Simulation summary

- PdAg (C2/m, #12): DFT-PBEsol volume 15.5 Å³/atom
- La2O3 (lanthanum oxide) (R-3c, #167): PET-OMAD-S (machine-learned potential) volume 18.0 Å³/atom [experimental value: La2O3 (Ia-3): volume = 18.62 Å³/atom (diffraction)]
- 1T-SiTe2 (P-3m1): r2SCAN+rVV10 volume 28.0 Å³/atom
- In5NP2As2 (R3m), at 1 GPa: PET-MAD-S 1.6+D3(BJ) (machine-learned potential) volume 23.9 Å³/atom
- Al4N2PAs (Pm): PET-OMAD-S (machine-learned potential) volume 15.4 Å³/atom
- Sn2SiGeSe6 (R3, #146): AM05 volume 24.2 Å³/atom
- LaAuSe2 (C2/m, #12), ε_biax = -3% in the (001) plane: optB86b-vdW volume 28.2 Å³/atom
- CsMg4Sb3 (P4/mmm, #123): rSCAN volume 32.4 Å³/atom
- ZrTa2C2 (Immm, #71): DFT-HSE06 volume 13.8 Å³/atom
- BaN6 (barium azide) (P21/m, #11): DFT-HSE06 volume 16.5 Å³/atom
- TiNiCuAl (F-43m, #216): r2SCAN+rVV10 volume 12.8 Å³/atom
- zinc-blende GaSb (F-43m), +3% biaxial strain in the (110) plane: r2SCAN+D4 volume 29.8 Å³/atom
- RaSr2Se3 (P-3m1): DFT-HSE06 volume 33.7 Å³/atom
- Ag2ScGaSe2Te2 (C2): DFT-r2SCAN volume 29.1 Å³/atom
- BaAl2SiSe6 (P1, #1), ε_biax = +1.2% in the (010) plane: DFT-r2SCAN volume 27.3 Å³/atom
- CoNiP (P4/nmm, #129): DFT-r2SCAN volume 10.9 Å³/atom